Compound; Space group; Case; Functional; Remark; Result; experiment
FeCoPdAu; Pmmm, orthorhombic; on the lattice of FeCoPdNi; revPBE; -; net moment 1.20 μB/atom; -
MgO; -; -; LDA; -; volume 9.0 Å³/atom; volume 9.34 Å³/atom (diffraction)
beta-Sn; I41/amd; +1.5% biaxial strain in the (001) plane; CHGNet 0.3.0 (machine-learned potential); -; "energy relative to the unstrained cell 1.261 meV/atom; mean in-plane stress, positive in tension 0.437 GPa"; -
TiNbGe2; Amm2, orthorhombic; +0.75% biaxial strain in the (100) plane; LDA; doubtful: it includes the strain energy of another functional's geometry; energy relative to the unstrained cell 3.565 meV/atom; -
FeMnCuNi; Pmmm, orthorhombic; on the lattice of FeMnPdNi; PW91; -; net moment 1.78 μB/atom; -
Fe4CoMn; Pm, monoclinic; -; PET-OMat-S (machine-learned potential); -; bulk modulus 162 GPa; -
SnGe2Si3N8; Pm, monoclinic; +1% uniaxial strain along [001]; PBE; -; "lowest optical phonon at the zone centre (negative if imaginary) 88.25 cm⁻¹; mean electronic relative permittivity 5.001; long-wavelength refractive index (mean over directions) 2.236"; -
Ni2InSb; P21; at 9 GPa; LDA (VWN); -; calculated band gap 0.00 eV; -
Sc2AlN3; P-3m1, trigonal; -; HSEsol; -; calculated smallest direct gap 2.966 eV; -
NbSe2; -; freestanding sheet; PBEsol; -; work function 5.57 eV; -
cubic TiC; -; at 3 GPa; revTPSS; without LO-TO splitting; top optical phonon 566 cm-1; -
PbGe3Se2Te2; C2/m, monoclinic; -; PBE; doubtful: it includes the strain energy of another functional's geometry; energy of formation -0.19 eV/atom; -
w-BN; P6_3mc, hexagonal; +0.75% biaxial strain in the (0001) plane; HSE06@PBE; -; calculated band gap 6.64 eV; unstrained BN (hexagonal, P63/mmc): band gap 5.95 eV (single crystal, direct, estimated from experiment)
Li4Nb3Mn3Te2O16; Cm, monoclinic; -2.4% uniaxial strain along [010]; PBE; not the ground state; volume 12.5 Å³/atom; -
In3Ga2P5; R3m, rhombohedral; -; PBEsol; -; lowest optical phonon at the zone centre (negative if imaginary) 40.85 cm⁻¹; -
AlC; P63/mmc; -; PBEsol; -; "density 2.848 g/cm³; mean distance to the nearest neighbour 2.006 Å; lattice constant a 3.475 Å; lattice constant c 4.349 Å; mean distance from the Al site to its 5 nearest neighbours 2.073 Å"; -